Q: What does DFT-PBEsol give for Rb2SiF6 (rubidium hexafluorosilicate) (Fm-3m) (+1% [111] uniaxial strain, lateral dimensions fixed) (remark: without LO-TO splitting)?
A: The highest zone-center phonon frequency is 713 cm⁻¹.
In experiments on unstrained Rb2SiF6 (Fm-3m), the highest zone-centre phonon is 732 cm⁻¹ (powder, infrared absorption in Nujol mull).

Task: estimate the DFT-PBE result for SeSn3Te2 (P-3m1) ((0001) in-plane biaxial strain of +2.4%) (remark: without LO-TO splitting).
Answer: highest zone-center phonon frequency 130 cm⁻¹

Task: estimate the PET-OMat-S (machine-learned potential) result for MgCdW2O8 (P2) (remark: without LO-TO splitting).
Answer: highest zone-center phonon frequency 845 cm⁻¹

Q: What does PET-OMAD-S (machine-learned potential) give for InO2Ta (R-3m) (remark: without LO-TO splitting)?
A: The highest zone-center phonon frequency is 535 cm⁻¹.

Task: estimate the DFT-PBEsol result for CoAl (cobalt aluminide) (Pm-3m) (in the unit cell of CoSi) (remark: without LO-TO splitting).
Answer: highest zone-center phonon frequency 388 cm⁻¹

Q: What does DFT-PBE give for ZnSiN2 (zinc silicon nitride) (R-3m) (remark: without LO-TO splitting)?
A: The highest zone-center phonon frequency is 704 cm⁻¹.

Q: What does PET-OMat-S (machine-learned potential) give for Rh2Si2Th (I4/mmm) ((100) in-plane biaxial strain of +1.2%) (remark: without LO-TO splitting)?
A: The highest zone-center phonon frequency is 366 cm⁻¹.

Task: estimate the DFT-PBE result for Al2CdCu (P-3m1) (remark: without LO-TO splitting).
Answer: highest zone-center phonon frequency 276 cm⁻¹

Q: What does DFT-PBEsol give for GeSi2 (P3m1) (-2.4% biaxial strain in the (11-20) plane, other dimensions held) (remark: without LO-TO splitting)?
A: The highest zone-center phonon frequency is 513 cm⁻¹.

Q: What does PET-MAD-S 1.6 (machine-learned potential) give for Al5Nb (P6322) (-0.8% uniaxial strain parallel to [0001]) (remark: without LO-TO splitting)?
A: The highest zone-center phonon frequency is 369 cm⁻¹.

Task: estimate the DFT-r2SCAN result for ClITl2 (P4/mmm) (remark: without LO-TO splitting).
Answer: highest zone-center phonon frequency 70 cm⁻¹

Task: estimate the DFT-PBEsol result for LiO3W (R-3c) (remark: without LO-TO splitting).
Answer: highest zone-center phonon frequency 834 cm⁻¹

Task: estimate the DFT (LDA) result for rhombohedral antimony (under biaxial strain of +2% in the (0001) plane, other dimensions fixed) (remark: without LO-TO splitting).
Answer: highest zone-center phonon frequency 143 cm⁻¹
Experimentally, unstrained Sb (R-3m) has a highest zone-centre phonon of 155.8 cm⁻¹ (single crystal, 7 K, femtosecond pump-probe reflectivity).

Task: estimate the SevenNet-l3i5 (machine-learned potential) result for Na3NbS4 (P-43m) (remark: without LO-TO splitting).
Answer: highest zone-center phonon frequency 438 cm⁻¹

Q: What does PBE+D3(BJ) give for Mo2SSe2Te (P3m1) (under biaxial strain of +1.5% in the (0001) plane, other dimensions fixed) (remark: without LO-TO splitting)?
A: The highest zone-center phonon frequency is 410 cm⁻¹.

Task: estimate the DFT-PBEsol result for ZrTiO4 (zirconium titanate) (Pmma) ((001) in-plane biaxial strain of -1.5%) (remark: without LO-TO splitting).
Answer: highest zone-center phonon frequency 706 cm⁻¹
Experimentally, unstrained ZrTiO4 (zirconium titanate, Zr/Ti disordered, Pbcn) has a highest zone-centre phonon of 790 cm⁻¹ (powder, Raman spectroscopy).

Q: What does PET-OMAD-S (machine-learned potential) give for PbS5Sn4 (I4/mmm) (remark: without LO-TO splitting)?
A: The highest zone-center phonon frequency is 206 cm⁻¹.

Task: estimate the SevenNet-l3i5 (machine-learned potential) result for GeO6ReSr2 (P-3m1) (remark: not the ground state; without LO-TO splitting).
Answer: highest zone-center phonon frequency 631 cm⁻¹

Task: estimate the MACE-MPA-0 (machine-learned potential) result for Al2NiRu (P4/mmm) (remark: without LO-TO splitting).
Answer: highest zone-center phonon frequency 375 cm⁻¹

Q: What does DFT-PBE give for AlN3ScY (P3m1) (in the unit cell of YScGaN3) (remark: without LO-TO splitting)?
A: The highest zone-center phonon frequency is 621 cm⁻¹.

Task: estimate the DFT-r2SCAN result for rutile titanium dioxide (P42/mnm) ((001) in-plane biaxial strain of -0.75%) (remark: without LO-TO splitting).
Answer: highest zone-center phonon frequency 826 cm⁻¹
When unstrained TiO2 (rutile, P42/mnm) is measured, the highest zone-centre phonon is 826 cm⁻¹ (B2g, highest Raman-active mode).

Task: estimate the DFT-PBEsol result for GaAs (gallium arsenide) (-1% uniaxial strain parallel to [111]) (remark: without LO-TO splitting).
Answer: highest zone-center phonon frequency 267 cm⁻¹
Experiment gives unstrained GaAs (F-43m) a highest zone-centre phonon of 268.2 cm⁻¹ (far-infrared ellipsometry).

Q: What does MACE-MPA-0 (machine-learned potential) give for Cd8CsNaP6 (Pmmm) (remark: without LO-TO splitting)?
A: The highest zone-center phonon frequency is 256 cm⁻¹.

Task: estimate the Stillinger-Weber (force field) result for wurtzite cadmium selenide (P63mc) (under biaxial strain of +1.5% in the (0001) plane, other dimensions fixed) (remark: without LO-TO splitting).
Answer: highest zone-center phonon frequency 253 cm⁻¹

Task: estimate the DFT (LDA) result for BrPTi (P-6m2) ((0001) in-plane biaxial strain of +1.5%) (remark: without LO-TO splitting).
Answer: highest zone-center phonon frequency 438 cm⁻¹

Q: What does PET-OMAD-S (machine-learned potential) give for Al2N5Sc3 (Immm) (remark: without LO-TO splitting)?
A: The highest zone-center phonon frequency is 700 cm⁻¹.

Task: estimate the DFT-PBE result for InN2Sc (R-3m) (remark: without LO-TO splitting).
Answer: highest zone-center phonon frequency 564 cm⁻¹

Q: What does DFT-PBE give for N3Sc2Y (Cmcm) (-1.5% uniaxial strain parallel to [010]) (remark: without LO-TO splitting)?
A: The highest zone-center phonon frequency is 601 cm⁻¹.

Task: estimate the PET-MAD-S 1.6 (machine-learned potential) result for Ga2InNSb2 (I-4m2) (remark: without LO-TO splitting).
Answer: highest zone-center phonon frequency 391 cm⁻¹

Q: What does DFT-PBE give for cubic strontium titanate ((001) in-plane biaxial strain of +3%) (remark: without LO-TO splitting)?
A: The highest zone-center phonon frequency is 505 cm⁻¹.
As measured, unstrained SrTiO3 (cubic perovskite, Pm-3m) has a highest zone-centre phonon of 544 cm⁻¹ (single crystal, 300 K, infrared ellipsometry).

Q: What does PET-OMAD-S (machine-learned potential) give for Ge5SiW4 (Imm2) (remark: without LO-TO splitting)?
A: The highest zone-center phonon frequency is 350 cm⁻¹.

Task: estimate the PET-MAD-S 1.6 (machine-learned potential) result for SrHfMoO6 (F-43m) (remark: without LO-TO splitting).
Answer: highest zone-center phonon frequency 936 cm⁻¹